First-principles data

| formula | space group | functional | volume [Å³ per atom] | experimental value |
|---|---|---|---|---|
| cubic inverse perovskite Ca$_{3}$GeO | - | HSE12s | 21.0 | volume 21.14 Å³/atom (diffraction) |
| Sr2ZrSnO6 | P21/c | PBEsol | 13.4 | - |